Computed values

formula, symmetry, case, expt., theory, result
In4GaSb5, Imm2, -, -, PET-OMAD-S+D3(BJ) (machine-learned potential), formation energy 0.00 eV/atom
hexagonal Ag₆InSn, P6̄m2, -, -, GAM, density of states within about 0.2 eV of the Fermi level 0.324 states/eV per atom
orthorhombic TiVWCo, Imm2, -, -, HSEsol, density of states within about 0.4 eV of the Fermi level 0.398 states/eV per atom
hexagonal Al₅C₃N, P6₃mc, -0.5% strain applied along the [112̄0] axis, "unstrained Al5C3N (alloy, P63/mmc): band gap 2.2 eV", HISS, calculated band gap 2.00 eV